We ran DFT (r2SCAN) on CaNiSi2O6 (space group C2/c) and found that its volume is 11 Å³/atom. As measured, it has a volume of 10.88 Å³/atom (diffraction). We ran r²SCAN+rVV10 on Ni3TeSe (space group P21/m) and found that its width of the hyperbolic range of photon energy is 0.00 eV, its chroma C* is 14, its lightness L* is 77, its redness a* is 5, its yellowness b* is 13 and its least plasma energy over polarisations is 2.41 eV.